## Co2C (Pnnm)
r2SCAN results
cell volume per atom: 8.9 A^3/atom
experiment: volume 9.38 Å³/atom (diffraction)

## BaVNiAs2 (I-4m2, #119), ↑↑↓ spin order
r2SCAN results
electronic density of states near the Fermi level (within about 0.4 eV): 0.470 states/eV per atom
electron spin polarization in an energy window around EF: 13.41 %
highest spin magnetic moment among all atomic sites: 1.604 Bohr magnetons
total energy difference ΔE relative to the FM-initialised state: -0.140 meV per V atom